Simulation summary

Mo2CrMn3 [R-3m]
functional: r2SCAN+rVV10
density of states within about 0.4 eV of the Fermi energy: 1.235 states/eV per atom

Ta4TiNb4 [Fmmm]
functional: MS-B86bl
remark: doubtful: it includes the strain energy of another functional's geometry
ΔEf: 0.02 eV/atom

Rh2In2Sn, (10-10) slab, roughly 8 angstroms thick, using the ordered phase's crystallographic axes
functional: DFT (r2SCAN)
density of states within about 0.2 eV of the Fermi energy: 0.508 states/eV per atom

V7Ge [Pm-3], Al_Ge, sublattice concentration 1/4
functional: DFT (r2SCAN)
ΔE_sub: 0.88 eV

Ag2HfCl6 [P-31m], atomically thin sheet, 1-layer-thick film
functional: HISS+SOC
EA: 3.63 eV

Sc4Cu3Ag3 [Amm2]
functional: r2SCAN+SOC
remark: doubtful: it includes the strain energy of another functional's geometry
ΔEf: -0.24 eV/atom

Cr3AgO8 [P-1], neutral Cr vacancy (6-fold site), 36-atom cell
functional: DFT (r2SCAN)
calculated widest band gap in the vicinity of the Fermi level: 0.982 eV
calculated energy gap between occupied and unoccupied states: 0.000 eV

Pt2PdCu3 [P4/mmm], (110) facet, 3.9 Å thick film
functional: DFT (r2SCAN)
work function: 5.20 eV

HfCrAs [P31m], Mo_Cr, sublattice concentration 1/9
functional: DFT-PBEsol
lattice parameter along the a axis: 6.786 Å
lattice parameter c: 3.440 Å
average bond length at the dopant site (12 nearest neighbors): 2.816 Å
volume change per atom: 1.114 %

FeGeOS [P2_12_12_1], (010) facet, 3.6 Å thick film
functional: DFT-PBEsol
EA: 4.48 eV

Ta4AuC2As [P-6m2]
functional: DFT (r2SCAN)
lattice parameter along the a axis: 3.257 Å
lattice parameter c: 12.62 Å

CuAl2-type AgIn2
functional: PET-OMat-S (machine-learned potential)
cell volume per atom: 23.4 Å3/atom
expt.: volume = 22.17 Å³/atom (diffraction)

TiVO4 [Imm2], (010) facet, 7.5 Å thick film
functional: HSEsol
EA: 4.42 eV

LaPt2Au2 [Immm]
functional: MS-B86bl
density of states within about 0.4 eV of the Fermi energy: 0.395 states/eV per atom

PtCu6 [R-3], neutral O interstitial, 28-atom cell, Cu-rich
functional: DFT (r2SCAN)
formation energy: 0.03 eV

Ca2MgPd2 [Immm], (100) facet, 4.3 Å thick film
functional: DFT (r2SCAN)
surface energy σ: 0.86 J m⁻²